DFT results

[r²SCAN] AlLaSi in I41md, No. 109: volume = 22.9 Å³/atom
[r²SCAN] Cu5TlSe3 in P1, No. 1: volume = 18.6 Å³/atom
[r²SCAN] RhOF in P213, No. 198: volume = 10.3 Å³/atom
[r2SCAN+rVV10] PdCs2I2Cl4 in I4/mmm, No. 139: volume = 32.0 Å³/atom [experiment: volume 33.15 Å³/atom (diffraction)]
[r²SCAN] Ni2CaSi2 in I4/mmm, No. 139: volume = 15.1 Å³/atom
[r2SCAN+rVV10] InYF6 in Amm2, No. 38: volume = 11.2 Å³/atom
[r²SCAN] Fe4LuGe2 in Pnnm, No. 58: volume = 14.6 Å³/atom
[r2SCAN+rVV10] LaNaPo2 in R-3m, No. 166: volume = 36.3 Å³/atom
[r²SCAN] Mo6HgS8 in R-3, No. 148: volume = 18.7 Å³/atom
[r2SCAN+rVV10] Cd4KP3 in P4/mmm, No. 123: volume = 24.3 Å³/atom [experiment: Cd4KP3 (R-3m): volume 24.20 Å³/atom (200 K, diffraction)]
[r²SCAN] Mo3Sb in Pm-3n, No. 223: volume = 16.5 Å³/atom
[r²SCAN] Heusler Pd2MgSb: volume = 17.1 Å³/atom
[r2SCAN+rVV10] V2CN in P63/mmc, No. 194: volume = 8.7 Å³/atom
[r²SCAN] NaCaSb3O9 in R-3: volume = 13.2 Å³/atom
[r2SCAN+rVV10] ordered GaSb0.25As0.75 in I-42m, No. 121: volume = 23.9 Å³/atom
[r2SCAN+rVV10] TlRuLa2 in Pmmn, No. 59, nonmagnetic calculation: volume = 27.9 Å³/atom